G₀W₀@r²SCAN predicts that RbKSe in Pnma (start: r²SCAN) has a lowest direct r2SCAN+G0W0 bandgap of 4.02 eV and a minimum direct gap minus fundamental gap from G0W0 on top of r2SCAN of 0.00 eV.

r²SCAN+rVV10 predicts that KSrCl3 in Cmcm has a density of 2.61 g/cc, a formation energy with respect to competing phases of 36 meV atom⁻¹ and an atomization energy per atom of 4.01 eV/atom.

Measurements on Mn5O8 (C2/m) find a volume of 10.42 Å³/atom (diffraction). r2SCAN meta-GGA predicts that Mn$_{5}$O$_{8}$ in C2/m has a cell volume per atom of 10.3 Å³/atom.

DFT (PBE) gives cubic spinel LiMn$_{2}$O$_{4}$ a maximum magnetic moment on an individual atom of 2.95 μ_B and a μ$_{0M}$ of 1.14 T.